Simulation summary

1. CaMnSiS4 [Pmn21, No. 31]: r²SCAN formation energy per atom -1.25 eV per atom
2. LiMoOsIr [F-43m, No. 216]: r2SCAN+rVV10 formation energy per atom -0.08 eV per atom
3. LiNiPtSb [P4/nmm, No. 129]: PBEsol formation energy per atom -0.40 eV per atom
4. KCuSe4 [P213, No. 198]: r²SCAN formation energy per atom -0.41 eV per atom
5. YAl7N8 [Cm, No. 8]: r²SCAN formation energy per atom -1.52 eV per atom
6. ordered Ga0.2Al0.8As [I-4, No. 82]: r2SCAN+rVV10 formation energy per atom -0.57 eV per atom
7. Cu3ZnS3Cl [R3m, No. 160]: r²SCAN formation energy per atom -0.53 eV per atom
8. RuOs3 [P63/mmc, No. 194]: r²SCAN formation energy per atom -0.01 eV per atom
9. GeAs2Te4 [Cm, No. 8]: r2SCAN+rVV10 formation energy per atom -0.01 eV per atom
10. Sr6BiS2ClF10 [I4mm, No. 107]: r2SCAN+rVV10 formation energy per atom -3.63 eV per atom
11. ScGaS3 [Cc, No. 9]: r²SCAN formation energy per atom -1.43 eV per atom
12. Cu3Zn2AsO6 [R-3c, No. 167]: r²SCAN formation energy per atom -1.15 eV per atom
13. Sr4Cu2O7 [P21/c, No. 14]: r2SCAN+U formation energy per atom -2.22 eV per atom
14. Mg2NbO2F3 [Imm2, No. 44]: r²SCAN formation energy per atom -3.34 eV per atom
15. TiNbO3N [Imm2, No. 44]: r²SCAN formation energy per atom -2.59 eV per atom
16. Li5CaLaTe2 [P4/nmm, No. 129], no spin: r²SCAN formation energy per atom -0.77 eV per atom
17. BaMg2Si2O7 [C2/c, No. 15]: r²SCAN formation energy per atom -3.15 eV per atom
18. ordered W0.25Mo0.75S2 [R3m, No. 160]: HSE06+D3 formation energy per atom -0.96 eV per atom
19. BiScTe3 [R3m]: r2SCAN+rVV10 formation energy per atom -0.83 eV per atom
20. ordered Ge0.1Si0.9C [Pmm2, No. 25]: r²SCAN formation energy per atom -0.23 eV per atom
21. K5AlO4 [Pbca, No. 61]: r²SCAN formation energy per atom -1.89 eV per atom
22. TiTa2W [Fm-3m]: r²SCAN formation energy per atom -0.02 eV per atom
23. silicon(IV) sulfide [I213, No. 199]: r²SCAN formation energy per atom -0.73 eV per atom [observed: SiS2 (Ibam): formation enthalpy = -250 kJ/mol (298 K, thermochemical tables)]
24. Ca2Sc7Ni6Bi7Te2 [I-4m2], no spin: r²SCAN formation energy per atom -0.90 eV per atom
25. Mg3GeTe4 [R-3m]: r2SCAN+rVV10 formation energy per atom -0.74 eV per atom
26. Ta2Zn3Al14Ge [R-3m, No. 166]: r²SCAN formation energy per atom -0.01 eV per atom
27. GdTiMoO6 [Pmc21]: r2SCAN+U formation energy per atom -2.99 eV per atom
28. Sc3ReC4 [Immm, No. 71]: r²SCAN formation energy per atom -0.53 eV per atom
29. NaLiMg2Al(PO4)3 [Iba2]: r²SCAN formation energy per atom -2.72 eV per atom
30. ZnAlSbSe [Pmn21, No. 31]: r2SCAN+rVV10 formation energy per atom -0.51 eV per atom
31. Rh2O3 [R-3c]: r²SCAN formation energy per atom -0.90 eV per atom [observed: Rh2O3 (phase not stated): formation enthalpy = -382.39 kJ/mol, or -0.79263 eV/atom (298 K)]
32. Na6Cu3Ti2GeO12 [C2/m, No. 12]: r2SCANh formation energy per atom -1.98 eV per atom